DFT results

At the MACE-MPA-0 (machine-learned potential) level, α-Sn2P2O7 (ε_biax = -0.5% in the (001) plane) shows a volume per atom of 16.3 Å³/atom. Measurements on unstrained Sn2P2O7 (P-1) find a volume of 15.01 Å³/atom (93 K, diffraction).

According to LAK, BaMgTe2O7 [Ama2] (-1.5% uniaxial strain along [100]) has an orientationally averaged effective hole mass (harmonic average) of 1.667 m_0.

According to PBEsol, NiAs-type MgTe [P63/mmc] has a static εr of 18.9. Measurements on MgTe (β, wurtzite, P63mc) find a static permittivity of 6.1.

At the PBEsol level, SrEuTi2O6 [Fm-3m] (at a pressure of 12 GPa) shows a volume per atom of 11.1 Å³/atom.

At the PBE+D3(BJ) level, In4SeS3 [P-3m1] (+1% biaxial strain in the (0001) plane) shows a volume per atom of 27.4 Å³/atom.

According to PBE, TaNbO4 [Cmmm] (remark: doubtful: it includes the strain energy of another functional's geometry) has a ΔHf of -2.55 eV/atom.

According to PBEsol, MoSb [P63/mmc] has a density ρ of 8.657 g/cm3, a unit-cell parameter a of 4.311 Å and a c lattice constant of 5.189 Å.

At the PBE level, a nanosheet of Ge2PBr (+2% in-plane biaxial strain) shows a me* of 0.18 m_0.

According to PBEsol, HfNbAlC [P-3m1] (+1.5% uniaxial strain along [0001]) has an electronic DOS in a window of about ±0.2 eV centered on the Fermi energy of 0.326 states/eV per atom, an elastic strain energy of 2.402 meV per atom and a uniaxial stress (tension positive) of 3.536 GPa.

According to PBEsol, Co7Cu3 [Amm2] (+1% [010] uniaxial strain) has a unit-cell parameter a of 4.002 Å, a unit cell dimension b of 2.479 Å, a c lattice constant of 21.55 Å, a density ρ of 9.370 g/cm3, an average nearest-neighbor distance of 2.443 Å and a minimum first-shell distance around Co of 2.417 Å.

According to PBE, RuCoNi2Si8 [Cmmm] (at 12 GPa) has a unit-cell parameter a of 7.599 Å, a unit cell dimension b of 10.76 Å, a c lattice constant of 3.751 Å, a density ρ of 5.438 g/cm3, an average nearest-neighbor distance of 2.288 Å and a minimum first-shell distance around Si of 2.272 Å.

At the PBE+D3(BJ) level, InAl3N3As [P3m1] (ε_biax = +3% in the (0001) plane) shows an electronic DOS in a window of about ±0.2 eV centered on the Fermi energy of 0.113 states/eV per atom.